Compound & Symmetry & System & Method & Remark & Highest optical phonon frequency at Γ [1/cm] & lab value \\
\hline
In$_3$AsSb$_2$ & No. 44 & uniaxially strained by +1.5% along [100] & PBEsol & without LO-TO splitting & 205 & - \\
AlGaNSb & No. 156 & - & PBEsol & without LO-TO splitting & 613 & - \\
alpha-titanium & No. 194 & - & GFN1-xTB (tight binding) & without LO-TO splitting & 307 & - \\
HfTiNb2N4 & P2/m & - & PET-MAD-S 1.6 (machine-learned potential) & without LO-TO splitting & 579 & - \\
O1-nickel(IV) oxide & No. 164 & under biaxial strain of +1% in the (0001) plane, other dimensions fixed & PBE+D3(BJ) & without LO-TO splitting & 618 & - \\
MgKSb & No. 129 & keeping the KMgBi lattice & PET-OMat-S (machine-learned potential) & without LO-TO splitting & 245 & - \\
MnNi2Si & Fm-3m & - & SevenNet-l3i5 (machine-learned potential) & without LO-TO splitting & 234 & - \\
HfSnO$_4$ & No. 65 & - & PBE & without LO-TO splitting & 738 & - \\
rhombohedral K$_{2}$ZnC$_{2}$O$_{6}$ & R-3m & - & PBEsol & without LO-TO splitting & 1401 & - \\
Cu$_3$Rh & No. 65 & +1.5% equibiaxial strain in (001) & PBE & without LO-TO splitting & 239 & - \\
GeBiSbTe4 & I-4m2, tetragonal & - & PET-MAD-S 1.6 (machine-learned potential) & without LO-TO splitting & 112 & - \\
ordered Zn$_{0.5}$Hg$_{0.5}$Se$_{0.5}$Te$_{0.5}$ & No. 160 & - & MACE-MPA-0 (machine-learned potential) & without LO-TO splitting & 160 & - \\
rocksalt sodium bromide & No. 225 & under biaxial strain of +4.5% in the (001) plane, other dimensions fixed & PBEsol & without LO-TO splitting & 140 & NaBr (Fm-3m): highest zone-centre phonon 135 cm⁻¹ (film, far-infrared transmission) \\
InCuAg$_2$ & No. 25 & - & SevenNet-l3i5 (machine-learned potential) & without LO-TO splitting & 160 & - \\
TlPd$_5$Se & No. 123 & - & PBEsol & without LO-TO splitting & 211 & - \\
BiYSbO$_4$Br & No. 139 & - & PBEsol & without LO-TO splitting & 562 & - \\